Simulation summary

Within DFT (r2SCAN), LiAg₄Sb (Cmmm, no. 65) is found to have a compression modulus of 75 GPa.
V6Si5 (Ibam) was studied in DFT (PBEsol), where its mass density equals 5.30 g/cm^3, its signed distance to the hull of all other phases (positive above) equals 17 meV per atom and its DOS(EF) equals 0.76 per eV per atom. In the lab, V6Si5 (Ti6Ge5 type, Immm) shows a density of 5.09 g/cm³.
Within DFT (r2SCAN), interstitial H in Sr2LaPt (P4/nmm) is found to have a binding energy of a single interstitial H atom of 1.06 eV, a volume occupied by a single inserted H atom of -0.5 Å³ and a change in total magnetic moment of the cell on adding one H atom of 0.78 Bohr magnetons.
Within DFT (r2SCAN), wurtz-stannite Li₂CdGeO₄ is found to have a separation between the STH level and the top of the valence band of 2.15 eV and a hole self-trapping energy of 0.659 eV.
DyNiAl2 (Cmcm) was studied in DFT (r2SCAN), where its rigidity modulus equals 64 GPa and its Young's modulus of elasticity equals 158 GPa.
BaAgSeF(103) surface (P4/nmm, no. 129) was studied in DFT (r2SCAN), where its E_surf equals 0.6 J/m2.
Within DFT (r2SCAN), Bi3SbO7 (P-1) is found to have a calculated electronic band gap of 2.8 eV. In experiments on it, the band gap is 2.71 eV (powder, UV-vis diffuse reflectance).
wolframite indium tantalate (P2/c, no. 13) was studied in DFT (r2SCAN), where its cell volume per atom equals 12 Å3/atom. Experimentally, InTaO4 (P2/c) has a volume of 11.98 Å³/atom (diffraction).